Simulation summary

TPSS predicts that NiAs-type scandium monotelluride (P6_3/mmc) (+2% equibiaxial strain in (11-20), other strain components zero) has a density of states within about 0.2 eV of the Fermi level of 0.863 states/eV per atom and a mean Fermi velocity of 2.831 10⁵ m/s. r²SCAN gives BAl3N2P2 (P3m1) a density of states within about 0.2 eV of the Fermi level of 0.092 states/eV per atom. PBEsol gives Y4In3GaSe2 (Pm) a density of states within about 0.2 eV of the Fermi level of 0.232 states/eV per atom. vdW-DF-cx predicts that Si7C (Amm2) (shear strain of +1.12% between the [100] and [001] directions) has a density of states within about 0.2 eV of the Fermi level of 0.098 states/eV per atom, an energy relative to the unstrained cell of 0.523 meV/atom and a shear stress of 0.832 GPa. LDA predicts that Pd3Cu (P6_3/mmc) has a density of states within about 0.2 eV of the Fermi level of 1.032 states/eV per atom. PBEsol predicts that La6MnZnN2 (I4/mmm) has a density of states within about 0.2 eV of the Fermi level of 0.975 states/eV per atom, a spin polarisation near the Fermi level of -8.12 % and a largest spin moment on one atom of 3.746 μB. rev-vdW-DF2 predicts that Ru2GaP (P4/mmm) (on the lattice of Ru2AlP) has a density of states within about 0.2 eV of the Fermi level of 0.205 states/eV per atom and a mean Fermi velocity of 7.751 10⁵ m/s. LDA predicts that TaRh2 (Cmmm) has a density of states within about 0.2 eV of the Fermi level of 0.504 states/eV per atom. PBEsol predicts that BeMn3Se4 (R3m) (remark: not the ground state) has a density of states within about 0.2 eV of the Fermi level of 0.398 states/eV per atom, a spin polarisation near the Fermi level of -42.68 % and a largest spin moment on one atom of 4.267 μB. LDA (VWN) predicts that PrAuGe (P6_3mc) has a density of states within about 0.2 eV of the Fermi level of 4.201 states/eV per atom, a spin polarisation near the Fermi level of 97.88 % and a largest spin moment on one atom of 2.034 μB. PBEsol gives Sc3AlSi2 (Immm) (+1.12% shear strain between [100] and [010]) a density of states within about 0.2 eV of the Fermi level of 0.587 states/eV per atom, an energy relative to the unstrained cell of 0.769 meV/atom and a shear stress of 1.201 GPa. BLYP gives face-centered cubic palladium (under uniaxial strain of +0.8% in the [111] direction) a density of states within about 0.2 eV of the Fermi level of 2.499 states/eV per atom, a mean Fermi velocity of 2.532 10⁵ m/s, a Drude plasma energy (mean over directions) of 6.500 eV, a Drude plasma energy (in the basal plane) of 6.537 eV, a Drude plasma energy (along c) of 6.424 eV and a resistivity times mean free path, ρλ (mean over directions) of 4.898 10⁻¹⁶ Ω m². In experiments on unstrained Pd (Fm-3m), the plasma energy is 5.46 eV (Drude fit by eye to infrared optical constants), the plasma energy is 6.5 eV (crystalline, Drude fit) and the plasma energy is 6.5 eV (crystalline, Drude range up to 0.16 eV, damping 0.16 eV, optical). PBEsol gives TaRh (P4/nmm) a density of states within about 0.2 eV of the Fermi level of 0.824 states/eV per atom, a mean Fermi velocity of 3.458 10⁵ m/s, a Drude plasma energy (mean over directions) of 5.656 eV, a Drude plasma energy (in the basal plane) of 6.364 eV, a Drude plasma energy (along c) of 3.869 eV and a resistivity times mean free path, ρλ (mean over directions) of 7.894 10⁻¹⁶ Ω m². HSE06 gives CsAgAsCl6 (C2) (under uniaxial strain of +0.5% in the [001] direction) (remark: doubtful: the average over energy may be far from the value at the Fermi level itself, and can even change the other way) a density of states within about 0.2 eV of the Fermi level of 0.489 states/eV per atom. r²SCAN+rVV10 predicts that Y2NiCuC (P4/mmm) has a density of states within about 0.2 eV of the Fermi level of 0.578 states/eV per atom. HSE06 predicts that YZnSn2 (P4/nmm) has a density of states within about 0.2 eV of the Fermi level of 0.357 states/eV per atom. HSE06 gives Ca2PtGaN (P4/mmm) a density of states within about 0.2 eV of the Fermi level of 0.488 states/eV per atom, a shear modulus (Hill average) of 34.07 GPa, a Young's modulus (Hill average) of 88.83 GPa, an elastic constant C11 of 123.6 GPa, an elastic constant C12 of 10.67 GPa and an elastic constant C13 of 77.99 GPa. PBEsol gives CsNaO2Cl (Cm) a density of states within about 0.2 eV of the Fermi level of 1.575 states/eV per atom, a shear modulus (Hill average) of 7.46 GPa, a Young's modulus (Hill average) of 19.91 GPa, a Poisson's ratio (Hill average) of 0.334, a longitudinal speed of sound in a polycrystal of 3.015 km/s and a transverse speed of sound in a polycrystal of 1.506 km/s. BLYP gives Co2HfSi2 (I4/mmm) a density of states within about 0.2 eV of the Fermi level of 0.579 states/eV per atom. HSE12s gives MnAlSi (I4/mmm) (on the lattice of MnGaSi) a density of states within about 0.2 eV of the Fermi level of 0.192 states/eV per atom. r²SCAN gives ZrTiPt (P4/nmm) a density of states within about 0.2 eV of the Fermi level of 0.577 states/eV per atom. r²SCAN predicts that Sr2AlAu (Amm2) has a density of states within about 0.2 eV of the Fermi level of 0.729 states/eV per atom, a mean Fermi velocity of 4.088 10⁵ m/s, a Drude plasma energy (mean over directions) of 3.804 eV and a resistivity times mean free path, ρλ (mean over directions) of 18.69 10⁻¹⁶ Ω m². PBEsol predicts that TiV5Sb2 (P-4m2) has a density of states within about 0.2 eV of the Fermi level of 1.145 states/eV per atom, a shear modulus (Hill average) of 55.73 GPa, a Young's modulus (Hill average) of 151.4 GPa, an elastic constant C11 of 278.6 GPa, an elastic constant C12 of 129.2 GPa and an elastic constant C13 of 135.5 GPa. r²SCAN gives MnFe2Sn (Fm-3m) (remark: not the ground state) a density of states within about 0.2 eV of the Fermi level of 1.159 states/eV per atom, a mean Fermi velocity of 2.418 10⁵ m/s, a spin polarisation near the Fermi level of -64.29 % and a largest spin moment on one atom of 3.153 μB. LDA predicts that WNi3Zn2 (P4/mmm) has a density of states within about 0.2 eV of the Fermi level of 0.530 states/eV per atom. optB88-vdW gives SnPb3C2Ge2 (Pmm2) (biaxial ε∥ = +0.8%, (001) plane) a density of states within about 0.2 eV of the Fermi level of 0.288 states/eV per atom. LDA predicts that WAg2Ni (Pmmm) has a density of states within about 0.2 eV of the Fermi level of 0.796 states/eV per atom and a mean Fermi velocity of 3.185 10⁵ m/s. PBEsol gives BaMgAg (P4/nmm) (remark: doubtful: the average over energy may be far from the value at the Fermi level itself, and can even change the other way) a density of states within about 0.2 eV of the Fermi level of 0.825 states/eV per atom. TM predicts that TaTi2Al4 (I4/mmm) has a density of states within about 0.2 eV of the Fermi level of 0.553 states/eV per atom. rVV10 predicts that Ti3S2Te4 (P3m1) (at a pressure of 2 GPa) (remark: doubtful: the average over energy may be far from the value at the Fermi level itself, and can even change the other way) has a density of states within about 0.2 eV of the Fermi level of 0.500 states/eV per atom. HSE12+SOC gives CsCl-type AuMg (biaxial ε∥ = +2.25%, (001) plane) a density of states within about 0.2 eV of the Fermi level of 0.239 states/eV per atom and a mean Fermi velocity of 15.47 10⁵ m/s. PBEsol predicts that Ti2MoCu (P4/mmm) has a density of states within about 0.2 eV of the Fermi level of 0.969 states/eV per atom, a mean Fermi velocity of 3.128 10⁵ m/s, a shear modulus (Hill average) of 48.57 GPa, a Young's modulus (Hill average) of 132.1 GPa, an elastic constant C11 of 245.7 GPa and an elastic constant C12 of 137.8 GPa.